DFT results

We ran HSE06 hybrid DFT on a P dopant on an As site in Cs2NiAs2 (cesium nickel arsenide) in C2/c (1 in 12) and found that its computed widest gap near the Fermi level is 1.589 eV and its computed gap between filled and empty levels is 1.589 eV.
We ran HISS on a Bi dopant on a S site (next to 3 Pt) in a sheet of Pt3VS2Se6 (1 in 6) (remark: doubtful: the moment doesn't fit the electron count, so bands are partly filled on this k-mesh) and found that its computed widest gap near the Fermi level is 0.779 eV, its computed gap between filled and empty levels is 0.000 eV, its net spin moment of the cell is 2.982 μB and its largest spin moment on one atom is 1.308 μB.
We ran DSH on AgCd2GaS2Se2 in Cm and found that its computed widest gap near the Fermi level is 1.324 eV and its computed gap between filled and empty levels is 1.324 eV.
We ran DD-r2SCANH on P substituting for C in Rb2HgC4N4 in Fd-3m (1 in 16) (remark: doubtful) and found that its computed widest gap near the Fermi level is 4.769 eV.
When a freestanding sheet of TiHf3S4Se4 is calculated with HSE06 hybrid DFT, the computed widest gap near the Fermi level is 1.110 eV and the computed gap between filled and empty levels is 1.110 eV.
When Zn substituting for Si (next to 6 Ca and 3 Sr) in SrCaSi in P31m (1 in 9) is calculated with HSE06 hybrid DFT (remark: doubtful), the computed widest gap near the Fermi level is 0.313 eV and the computed gap between filled and empty levels is 0.313 eV.
When PbS2 (lead sulfide) in Pa-3 is calculated with HSE06 hybrid DFT, the computed widest gap near the Fermi level is 1.549 eV and the computed gap between filled and empty levels is 1.549 eV.
We ran r2SCANh on H substituting for O (next to 1 Ni and 2 W) in NiWO4 in P2/c (12.5% H) (remark: not the ground state) and found that its computed widest gap near the Fermi level is 1.773 eV, its net spin moment of the cell is 3 μB and its largest spin moment on one atom is 1.687 μB. In experiments on NiWO4 (P2/c), the optical gap is 3.0 eV (from a Tauc plot that assumes an indirect gap, at room temperature, by optical absorption, on a platelet of compacted powder).